We ran DFT-PBEsol on CrFe2Co (I-4m2) (remark: doubtful) and found that its electronic density of states near the Fermi level (within about 0.2 eV) is 1.272 states/eV per atom, its average vF is 2.569 10⁵ m/s, its spin polarization near EF is 2.27 % and its maximum spin magnetic moment on a single atom is 0.983 μ_B.

We ran DFT-PBEsol on GaAlN2 (Cm) (+0.75% biaxial strain in the (100) plane) and found that its conduction-band effective mass is 0.24 m₀.

We ran rVV10 on C3F6 (P-1) and found that its lowest ω_opt(Γ) (< 0 if imaginary) is 36.37 cm⁻¹.

Measurements on CO2 (Pa-3) at ambient pressure find a volume of 14.82 Å³/atom (150 K, diffraction). We ran r2SCAN+rVV10 on CO2 (P42/mnm) (at 2 GPa) and found that its average volume per atom is 11.9 A^3/atom.